DFT results

Compound	Symmetry	Case	lab value	Theory	Remark	Result
monoclinic Ca<sub>2</sub>Cu<sub>4</sub>SeS<sub>3</sub>	Cm	-	-	LDA	-	computed smallest direct gap 1.056 eV
orthorhombic Y<sub>2</sub>OS<sub>2</sub>	Ibam	-	Y2OS2 (P21/c): volume = 19.20 Å³/atom (293 K, diffraction)	mBEEF	-	volume 19.6 Å3/atom
tetragonal copper titanium antimonide CuTi<sub>2</sub>Sb<sub>3</sub>	P-4m2	-	volume = 22.18 Å³/atom (diffraction)	r²SCAN	-	volume 19.7 Å3/atom
trigonal magnesium cadmium zinc oxide MgCdZnO<sub>3</sub>	P3m1	biaxial ε<sub>∥</sub> = -1%, (0001) plane	-	r²SCAN	-	strain energy per atom 1.710 meV/atom; mean in-plane stress (negative in compression) -1.984 GPa
rhombohedral francium bismuth chloride FrBiCl<sub>6</sub>	R-3	-	-	SOGGA	-	heat of formation -0.95 eV/atom
tetragonal intermetallic MgLaMn<sub>2</sub>Al	I-4m2	-	-	optB88-vdW	-	near-Fermi-level density of states (DOS, window half-width ≈ 0.2 eV) 0.806 states/eV per atom; spin polarisation in the vicinity of the Fermi level -7.49 %; highest spin magnetic moment among all atomic sites 1.248 Bohr magnetons
AgSn2Sb	R-3m	-	-	PET-OMat-S (machine-learned potential)	-	heat of formation 0.05 eV/atom
monoclinic BAl<sub>6</sub>Sb<sub>3</sub>As<sub>4</sub>	C2/m	-	-	r²SCAN	-	heat of formation 0.14 eV/atom
tetragonal copper tin phosphide CuSnP<sub>2</sub>	I-42d	-	-	PET-MAD-S 1.6 (machine-learned potential)	-	lowest zone-center optical phonon frequency (negative if imaginary) 90.38 cm^-1
tetragonal intermetallic TiIrNiZn	I-4m2	-	-	GGA-PBEsol	-	basal-plane ρλ 45.05 10⁻¹⁶ Ω m²; VRH Poisson's ratio 0.336; polycrystalline longitudinal sound velocity 5.251 km/s; S-wave velocity of the polycrystalline material 2.611 km/s; Debye temperature from elastic constants 370.0 K
rhombohedral AuSiAs	R3m	[11-20] axis strained by +3%, remaining dimensions unchanged	-	r²SCAN	-	mean NN distance 2.338 Å; shortest Au–neighbor distance in the first coordination shell 2.318 Å; longest center-to-vertex distance in the Au coordination polyhedron 2.497 Å
triclinic ZnAsSe<sub>2</sub>S	P-1	using the ZnPSe<sub>2</sub>S cell parameters	-	rVV10	-	lowest zone-center optical phonon frequency (negative if imaginary) 28.81 cm^-1
orthorhombic Sr<sub>2</sub>Lu<sub>2</sub>AgAuS<sub>6</sub>	Amm2	-	-	GGA-PBEsol	-	heat of formation -1.60 eV/atom
tetragonal intermetallic TiNb<sub>2</sub>Fe<sub>2</sub>Pd	I4mm	-	-	MACE-MPA-0 (machine-learned potential)	-	heat of formation -0.23 eV/atom
hexagonal cesium chloride CsCl	P6<sub>3</sub>/mmc	-	-	PET-OMat-S (machine-learned potential)	-	lowest zone-center optical phonon frequency (negative if imaginary) 34.27 cm^-1
trigonal cesium lead iridium hydride CsPbIrH<sub>6</sub>	P3m1	-	-	GGA-PBEsol	-	VRH shear modulus G 10.70 GPa; Young's modulus (Voigt–Reuss–Hill average) 27.34 GPa; C<sub>11</sub> 48.57 GPa; C<sub>12</sub> 19.95 GPa; C<sub>13</sub> 8.31 GPa
rhombohedral indium aluminum selenide In<sub>3</sub>AlSe<sub>6</sub>	R3	-	-	r²SCAN	-	lattice parameter a 6.800 Å; cell length c 18.29 Å; ρ<sub>calc</sub> 5.748 g/cm^3; mean NN distance 2.614 Å; shortest Al–neighbor distance in the first coordination shell 2.556 Å; longest center-to-vertex distance in the Al coordination polyhedron 2.618 Å
stannite Cu2MnSnS4	I-42m	+1.5% biaxial strain in the (110) plane	-	HSE	-	volume 21.2 Å3/atom
rhombohedral intermetallic Hf<sub>2</sub>Mn<sub>3</sub>Ga	R-3m	biaxial ε<sub>∥</sub> = +1%, (0001) plane	-	PET-OMat-S (machine-learned potential)	-	strain energy per atom 2.629 meV/atom; mean in-plane stress (negative in compression) 2.859 GPa
rhombohedral silver tin antimonide Ag<sub>2</sub>SnSb	R-3m	-	-	r²SCAN	doubtful: it relaxed to a cell whose proportions differ from the given one's by over 8%	volume 23.5 Å3/atom
monoclinic Sn<sub>4</sub>PbGeSi<sub>2</sub>	Cm	(001) in-plane biaxial strain of +3%, no out-of-plane cell relaxation	-	GGA-PBEsol	-	computed band-gap energy 0.00 eV
monoclinic Cl	P2<sub>1</sub>/c	under 1.5 GPa	-	BEEF-vdW	doubtful: it relaxed to a cell whose proportions differ from the given one's by over 8%	lowest zone-center optical phonon frequency (negative if imaginary) 61.87 cm^-1
cristobalite-type BAsO<sub>4</sub>	-	biaxial ε<sub>∥</sub> = +1.2%, (110) plane	-	PET-MAD-S 1.6 (machine-learned potential)	-	lowest zone-center optical phonon frequency (negative if imaginary) 206.0 cm^-1; mean phonon thermal conductivity κ<sub>ph</sub> at a temperature of 300 K 41.91 W/(m·K); κ<sub>L</sub> (⊥ c, 300 K) 43.89 W/(m·K); κ<sub>ph</sub> ∥ c at 300 K 37.96 W/(m·K); mean κ<sub>lat</sub> of the monoisotopic crystal at T = 300 K 42.04 W/(m·K)
monoclinic scandium gallium silicide Sc<sub>4</sub>Ga<sub>7</sub>Si	Cm	-	-	r2SCAN+D3(BJ)	-	near-Fermi-level density of states (DOS, window half-width ≈ 0.4 eV) 0.546 states/eV per atom; formation energy referenced to the Cmcm phases of ScSi<sub>2</sub> and ScGa<sub>2</sub> 28.72 meV/atom
cubic intermetallic MnIn<sub>12</sub>	Im-3	-	-	r²SCAN	-	bulk modulus B<sub>0</sub> 43 GPa
tetragonal HgCN<sub>2</sub>	I-42d	-	-	GGA-PBEsol	-	C<sub>33</sub> 162.9 GPa; C<sub>44</sub> 8.12 GPa; VRH Poisson's ratio 0.348
tetragonal intermetallic Cu<sub>4</sub>Sn	I4/m	(001) in-plane biaxial strain of +1.6%, no out-of-plane cell relaxation	-	GGA-PBEsol	-	lowest zone-center optical phonon frequency (negative if imaginary) 94.53 cm^-1
tetragonal Li<sub>6</sub>S<sub>2</sub>Se	I4/mmm	-	-	mBJ	doubtful	CBM effective mass 0.44 m_e
Sc2In3Ga3N8	P3m1	-	-	r²SCAN	-	harmonic mean of the directional hole effective masses 0.475 m_e
TaWMo2	C2/m	-	-	SevenNet-0 (machine-learned potential)	without LO-TO splitting	highest phonon wavenumber at q = 0 (without LO–TO splitting) 190 cm^-1
RbK2Br3	P-3m1	on the lattice of RbK2I3	-	GW (G0W0 from HSE06)	-	computed smallest direct gap 7.085 eV
monoclinic CaFeOS	P2<sub>1</sub>	biaxial ε<sub>∥</sub> = +2.4%, (100) plane	-	HSE	-	longest center-to-vertex distance in the Ca coordination polyhedron 2.326 Å